Within GFN1-xTB (tight binding), In5AlN6 (R3) is found to have a volume of 16.5 Å³/atom.

Experimentally, unstrained LuBO3 (R-3c) has a volume of 11.31 Å³/atom (diffraction). Within PBEsol, beta-lutetium borate (+2% biaxial strain in the (0001) plane) is found to have a volume of 11.4 Å³/atom.

orthorhombic AlVO₄ (aluminum orthovanadate) (Cmmm, No. 65) was studied in r2SCAN, where its volume equals 9.2 Å³/atom.

MoCoCdAl9 (P-6m2) was studied in PBE (remark: doubtful), where its volume equals 16.6 Å³/atom.

1T-HfSe2 (P-3m1) was studied in LDA, where its volume equals 23.2 Å³/atom.

Within PBE, trigonal In₂GaAs₂Sb (P-3m1, No. 164) is found to have a volume of 24.0 Å³/atom.

Within MACE-MPA-0 (machine-learned potential), NaBiZr2O6 (Fm-3m) is found to have a volume of 14.4 Å³/atom.

orthorhombic ZrVTi₂Si₄ (Pmmm, No. 47) was studied in PBEsol, where its volume equals 14.7 Å³/atom.

inverse spinel MgGa2O4 (Imma) (+0.75% uniaxial strain along [001]) was studied in PBEsol, where its volume equals 10.2 Å³/atom.

tetragonal LuNi₂B₂C (lutetium nickel borocarbide) (I4/mmm, No. 139) (+3.6% biaxial strain in the (110) plane) was studied in PET-OMAD-S (machine-learned potential), where its volume equals 10.8 Å³/atom.

Within PET-OMat-S (machine-learned potential), cubic NiCu₇ (Fm-3m, No. 225) is found to have a volume of 11.6 Å³/atom.

Within GFN1-xTB (tight binding), monoclinic SnGe (P2/c, No. 13) is found to have a volume of 20.3 Å³/atom.